First-principles data

NbMn<sub>4</sub>Cd in F-43m was studied in DFT-HSE06, where its calculated band gap equals 0.00 eV. Within HISS, Fe5Ni in P4/mmm (-1.5% uniaxial strain along [001]) (remark: not the ground state) is found to have a density of states within about 0.2 eV of the Fermi level of 0.345 states/eV per atom, a spin polarisation near the Fermi level of -35.82 %, a largest spin moment on one atom of 3.228 μB, an energy relative to the unstrained cell of 1.489 meV/atom and a uniaxial stress, positive in tension of -2.671 GPa. Within WC, RhIn2 in Fm-3m (remark: doubtful) is found to have a density of states within about 0.2 eV of the Fermi level of 0.525 states/eV per atom. RuO2 in P42/mnm (+1.5% biaxial strain in the (110) plane) was studied in SevenNet-l3i5 (machine-learned potential), where its volume equals 11.0 Å³ per atom. In the lab, unstrained RuO2 (P42/mnm) shows a volume of 10.45 Å³/atom (diffraction). SrAuZn<sub>2</sub>Sn in I4mm was studied in DFT-PBEsol (remark: without LO-TO splitting), where its highest zone-center phonon frequency equals 169 cm⁻¹. wurtzite BeO in P63mc was studied in G0W0+BSE, where its binding energy of the lowest direct exciton equals 0.695 eV, its energy of the lowest bright exciton equals 10.53 eV and its refractive index at 589 nm with excitons equals 1.734. When BeO (P63mc) is measured, the exciton binding energy is 175 meV (wurtzite) and the refractive index is 1.719 (hexagonal, 293 K). Li<sub>2</sub>Ga in Cmcm was studied in r2SCAN+SOC, where its volume equals 15.2 Å³ per atom. When it is measured, the volume is 15.83 Å³/atom (diffraction). Within AFQMC, CaMg<sub>2</sub>H<sub>6</sub> in P4/mmm is found to have a cohesive energy of 2.505 eV/atom. Ti<sub>2</sub>AgPdGa<sub>2</sub> in P-6m2 (under an applied pressure of 12 GPa) was studied in DFT-PBEsol, where its lattice constant a equals 4.307 Å, its lattice constant c equals 5.324 Å, its density equals 8.727 g/cm³, its mean distance to the nearest neighbour equals 2.524 Å and its mean distance from the Ag site to its 11 nearest neighbours equals 2.709 Å. Within DFT-PBEsol, Ti<sub>5</sub>Cr in P-1 is found to have a density of states within about 0.2 eV of the Fermi level of 1.256 states/eV per atom, a shear modulus (Hill average) of 41.93 GPa, a Young's modulus (Hill average) of 113.1 GPa, a Poisson's ratio (Hill average) of 0.348, a longitudinal speed of sound in a polycrystal of 5.909 km/s and a transverse speed of sound in a polycrystal of 2.850 km/s. Within DFT-PBEsol, CsKPdC<sub>2</sub> in P3m1 (remark: without LO-TO splitting) is found to have a highest zone-center phonon frequency of 1828 cm⁻¹. Within DFT-PBEsol, NbPd<sub>3</sub>Zn<sub>2</sub> in P4/mmm is found to have a lowest optical phonon at the zone centre (negative if imaginary) of 87.39 cm⁻¹, a resistivity from phonons at 300 K (in the basal plane) of 13.49 μΩ cm, a resistivity from phonons at 300 K (along c) of 13.29 μΩ cm, an electron-phonon coupling constant λ of 0.320 and an electrons' mean free path at 300 K of 10.92 nm. Within DFT-HSE06, V<sub>4</sub>NiPd in Cmmm (-1.5% biaxial strain parallel to (001)) is found to have a volume of 12.7 Å³ per atom. Within DFT-PBEsol, RbBe<sub>4</sub>As<sub>3</sub> in P4/mmm is found to have a volume of 17.6 Å³ per atom. Within DFT-HSE06, wolframite indium orthotantalate in P2/c ([100], [010] shear strain component = +2.25%) is found to have a calculated smallest direct gap of 5.476 eV. Within DFT-r2SCAN, pyrite-type platinic oxide is found to have a volume of 9.9 Å³ per atom. ordered Ba<sub>0.5</sub>Ca<sub>0.5</sub>AuP in P-3m1 was studied in DFT-HSE06, where its formation energy equals -0.96 eV per atom. Within DFT-r2SCAN, BaPtBiO<sub>6</sub> in P312 (remark: without LO-TO splitting) is found to have a highest zone-center phonon frequency of 637 cm⁻¹. Pt4Sn3SiS4 in P1 was studied in DFT-PBEsol, where its volume equals 18.3 Å³ per atom. Within PET-OMAD-S (machine-learned potential), MgV<sub>2</sub>Ga<sub>4</sub> in I4/mmm is found to have a lowest optical phonon at the zone centre (negative if imaginary) of 115.1 cm⁻¹. KRuF6 in R-3 was studied in HISS, where its elastic constant C44 equals 9.48 GPa, its largest spin moment on one atom equals 1.966 μB, its Poisson's ratio (Hill average) equals 0.243, its longitudinal speed of sound in a polycrystal equals 2.394 km/s, its transverse speed of sound in a polycrystal equals 1.395 km/s and its elastic Debye temperature equals 162.5 K. Within DFT-HSE06, SrPbO<sub>2</sub> in Pmmn is found to have a calculated smallest direct gap of 2.124 eV. Lu<sub>4</sub>SnC<sub>2</sub>Bi in P-6m2 was studied in HSEsol, where its volume equals 20.4 Å³ per atom. Ga4AlN2Sb3 in R3m was studied in DFT-r2SCAN, where its density of states within about 0.2 eV of the Fermi level equals 0.199 states/eV per atom.